## orthorhombic Mo2N (dimolybdenum nitride) (Pmmn)
HSEsol results
volume: 11.5 Å³ per atom
experiment: Mo2N (I41/amd): volume 11.76 Å³/atom (diffraction)

## Mg3AuN (Pm-3m)
HSE06 results
volume: 15.3 Å³ per atom

## monoclinic ordered PbS0.25Te0.75 (C2/m)
optB88-vdW results
volume: 33.3 Å³ per atom

## tetragonal In3CuAs2Se2 (P-4m2)
PBEsol results
volume: 26.2 Å³ per atom

## B3 aluminum phosphide, +2% [110] uniaxial strain
PET-OMAD-S (machine-learned potential) results
volume: 20.6 Å³ per atom

## Ga4SiO8 (C2/m), +4.5% biaxial strain in the (001) plane
PBEsol results
volume: 11.2 Å³ per atom

## triclinic Sn2Cu4S2TeSe3 (P1)
PBEsol results
volume: 22.5 Å³ per atom

## trigonal In3P2As (P3m1)
GFN1-xTB (tight binding) results
volume: 27.0 Å³ per atom